Simulation summary

## HgP2 (Pna21), -0.75% uniaxial strain along [001]
DFT (PBEsol) results
remark: without LO-TO splitting
highest Γ-point phonon frequency: 459 cm-1

## Nb3W5 (Im-3m), on the lattice of V3W5
HSE06 hybrid DFT results
remark: without LO-TO splitting
highest Γ-point phonon frequency: 326 cm-1

## K2NiF4-type C2S, (100) in-plane biaxial strain of +2%, no out-of-plane cell relaxation
r2SCAN meta-GGA results
remark: without LO-TO splitting
highest Γ-point phonon frequency: 729 cm-1

## KTlRb₂H₄ (Cmmm)
r2SCAN meta-GGA results
remark: without LO-TO splitting
highest Γ-point phonon frequency: 810 cm-1

## Sn3Ge2S10 (P-3m1), on the lattice of Sn3Ge2Se10
r2SCAN+rVV10 results
remark: doubtful: it relaxed to a cell whose proportions differ from the given one's by over 8%; without LO-TO splitting
highest Γ-point phonon frequency: 344 cm-1

## zinc-blende ZnO, [001] axis strained uniaxially by +2.4%
Tersoff (force field) results
remark: without LO-TO splitting
highest Γ-point phonon frequency: 711 cm-1
lab value: unstrained ZnO (P63mc): highest zone-centre phonon = 551.7 cm⁻¹ (single crystal, 10 K, inelastic neutron scattering)

## Al₃Cu₂NiScY₂ (Amm2)
SevenNet-l3i5 (machine-learned potential) results
remark: without LO-TO splitting
highest Γ-point phonon frequency: 309 cm-1

## zinc monoarsenide (Pbca)
DFT (PBEsol) results
remark: without LO-TO splitting
highest Γ-point phonon frequency: 251 cm-1